## orthorhombic Ag2SiSe3 (100) surface (Cmc21, #36), 18.0 Å thick film
LDA results
E_vac − E_CBM: 4.7 eV

## tetragonal ordered Sr0.8Ca0.2S (100) surface (I4/mmm, #139), 4.2 Å thick film
optB88-vdW results
E_vac − E_CBM: 2.3 eV

## Be3N2 (P63/mmc), (10-10) surface, 7.4 Å film
r²SCAN results
E_vac − E_CBM: 1.9 eV

## monoclinic ZnNaKO2 (110) surface (C2/c, #15), 9.7 Å thick film
SCAN+rVV10 results
E_vac − E_CBM: 1.2 eV

## anti-CdCl2-type dicesium oxide (11-20) surface, 12.4 Å thick film
PBEsol results
E_vac − E_CBM: 1.3 eV
expt.: Cs2O (R-3m): electron affinity 0.6 eV

## monoclinic AgRbS3 (001) surface (C2/c, #15), 10.5 Å thick film
HISS results
E_vac − E_CBM: 2.4 eV

## Ga2PSb (I-42d), (110) surface, 8.2 Å film
PBEsol results
E_vac − E_CBM: 4.1 eV

## rhombohedral ordered Cd0.2Hg0.8Se0.4Te0.6 (11-20) surface (R3m, #160), 6.8 Å thick film
TASK results
E_vac − E_CBM: 3.8 eV

## orthorhombic cesium diiodobromide (CsI2Br) (Pnma, #62), (001)-oriented surface, 14.5 Å thick film
r²SCAN results
E_vac − E_CBM: 4.0 eV

## RbBaBr3 (Pmmn), (100) surface, 9.8 Å film
vdW-DF3-opt2 results
E_vac − E_CBM: 2.6 eV

## phenacite-type trigermanium tetranitride (0001) surface, 7.7 Å thick film
TM results
E_vac − E_CBM: 4.9 eV

## half-Heusler IrTiAs (110) surface, 4.2 Å thick film
vdW-DF3-opt1 results
E_vac − E_CBM: 4.2 eV

## BeGeN2 (Pna21), (100) surface, 5.1 Å film
r²SCAN results
E_vac − E_CBM: 3.3 eV

## tetragonal SnFr2I4 (001) surface (I4/mmm, #139), 9.6 Å thick film
TASK results
E_vac − E_CBM: 2.5 eV

## SnInTe, nanosheet
PBEsol results
E_vac − E_CBM: 4.5 eV

## trigonal GaB2P2Sb (11-20) surface (P3m1, #156), 3.6 Å thick film
HLE16 results
E_vac − E_CBM: 4.8 eV

## rhombohedral KClF2 (11-20) surface (R-3m, #166), 6.5 Å thick film
LDA results
E_vac − E_CBM: 3.2 eV

## orthorhombic SnHfS4 (Pmc21, #26), nanosheet, 2 monolayers
r2SCAN+D3(BJ) results
E_vac − E_CBM: 6.2 eV

## monoclinic RbBS3 (001) surface (P21/c, #14), 11.2 Å thick film
HSE06 results
E_vac − E_CBM: 2.2 eV

## tetragonal ordered Cd0.2Hg0.4Zn0.4Te (100) surface (I-4m2, #119), 6.7 Å thick film
r²SCAN results
E_vac − E_CBM: 3.9 eV

## cubic FeRbCs2F6 (110) surface (Fm-3m, #225), 9.7 Å thick film
r2SCAN+rVV10 results
E_vac − E_CBM: 3.6 eV

## rhombohedral germanium(II) selenide (GeSe) (R-3m, #166), nanosheet, 3 monolayers
WC results
remark: doubtful
E_vac − E_CBM: 3.7 eV
expt.: GeSe (Pnma): electron affinity 4.27 eV (ionisation energy less the band gap)

## Pt3TeS4Se, neutral Se-on-S antisite (site 2 of 2) in a sheet, 36-atom cell
HSE06 results
remark: doubtful
E_vac − E_CBM: 3.7 eV

## rhombohedral calcium diiodide (CaI2) (R-3m, #166), nanosheet, 1 ML
HSEsol results
E_vac − E_CBM: 2.5 eV